MS0 gives cubic TiS2 (Fd-3m) a formation enthalpy of -1.42 eV/atom. Measurements on TiS2 (hexagonal, P-3m1) find a formation enthalpy of -407.1 kJ/mol (298 K).
optB86b-vdW gives SrZn2GaSi (I4mm) (+1.6% uniaxial strain along [100]) a near-Fermi-level density of states (DOS, window half-width ≈ 0.2 eV) of 0.258 states/eV per atom.
PET-OMat-S+D3(BJ) (machine-learned potential) predicts that OsAsSb (Pmn21) has a Hill shear modulus of 99.02 GPa, a Young's modulus E in the Hill approximation of 246.7 GPa, a ν_VRH of 0.246, a speed of sound (longitudinal, polycrystalline) of 5.117 km s⁻¹, a S-wave velocity of the polycrystalline material of 2.972 km s⁻¹ and a θD from elastic constants of 367.3 K.
AM05 predicts that KNaCaSn (F-43m) has a me* of 0.23 m_0.
WC predicts that BaSnO2 (Pmmn) has a computed minimum vertical band gap of 1.379 eV.
r2SCAN gives Sn8SSe6Te (Cmmm) a formation enthalpy of -0.38 eV/atom.
WC predicts that CuMnAs (P4/nmm) (remark: not the ground state) has a near-Fermi-level density of states (DOS, window half-width ≈ 0.2 eV) of 0.648 states/eV per atom, a spin polarization ratio near the Fermi energy of -10.56 % and a max. atomic spin moment ms of 2.695 μ_B. Measurements on CuMnAs (tetragonal Cu2Sb type, P4/nmm) find an ordered moment of 3.6 μB (film, for Mn, 300 K, neutron diffraction).
r2SCAN gives SiO2 (Cc) ((010)-plane biaxial strain: -0.8%) a largest Si–ligand distance in the first coordination shell of 1.615 Å.
PBEsol+DMFT predicts that ordered MoS0.5Te1.5 (P-3m1) has a long-time d-shell moment in the paramagnet (maximum over sites) of 0.103 μ_B and a maximum short-time (τ = 0) d-shell moment of 1.782 μ_B.
PET-OMat-S (machine-learned potential) gives NiIn2 (I4/mcm) (cell parameters taken from IrIn2) a lowest optical phonon frequency at Γ (imaginary shown as negative) of 60.99 cm⁻¹.
PBEsol predicts that K2AgOBr (P4/mmm) (cell parameters taken from K2NaOBr) has a computed E_gap of 0.46 eV.
PBEsol gives Cs3GaF6 (P-1) a static dielectric constant κ of 8.7.
r2SCAN predicts that ZnIn2 (Cmmm) (on the lattice of MgIn2) has a ⟨dNN⟩ of 3.011 Å and a mean distance between the zinc site and the 12 closest atoms of 3.201 Å.
PET-OMat-S (machine-learned potential) predicts that C54 TiGe2 (Fddd) has a formation enthalpy of -0.43 eV/atom.
LDA predicts that ZnAl3 (I4/mmm) (remark: without LO-TO splitting) has a highest-frequency Γ mode without LO–TO splitting of 307 cm⁻¹.
PBEsol predicts that VMoF6 (R-3) (remark: without LO-TO splitting) has a highest-frequency Γ mode without LO–TO splitting of 502 cm⁻¹.
PBEsol+D3(BJ) predicts that InGaAlN3 (Pmm2) has a mh* (harmonic average over directions) of 0.832 m_0.
HSE06 gives Rb2K2BeAsP (R3m) a formation enthalpy of -0.44 eV/atom.
rev-vdW-DF2 gives Mo2BGa (P6_3/mmc) a near-Fermi-level density of states (DOS, window half-width ≈ 0.2 eV) of 0.519 states/eV per atom.
HSE06+D3(BJ) gives Sc2Ge (P-3m1) a V/N of 24.2 A^3/atom.
PET-OMat-S (machine-learned potential) gives Ta2FeCoPt4 (Cmmm) a Hill shear modulus of 112.4 GPa, a Young's modulus E in the Hill approximation of 287.5 GPa, a ν_VRH of 0.278, a speed of sound (longitudinal, polycrystalline) of 4.564 km s⁻¹, a S-wave velocity of the polycrystalline material of 2.529 km s⁻¹ and a θD from elastic constants of 341.3 K.
HSE06+BSE gives Na3ScP2O8 (C2/m) a binding energy of the lowest zero-momentum exciton of 1.296 eV, an energy of the first bright exciton of 5.349 eV and a BSE refractive index at 589 nm of 1.712.
vdW-DF-cx predicts that PdB (Cmcm) has a near-Fermi-level density of states (DOS, window half-width ≈ 0.2 eV) of 0.343 states/eV per atom and a Fermi-surface average of vF of 5.412 10⁵ m/s.
HSE06 gives LaMn2Al2C (P4/mmm) (remark: doubtful) a V/N of 16.9 A^3/atom.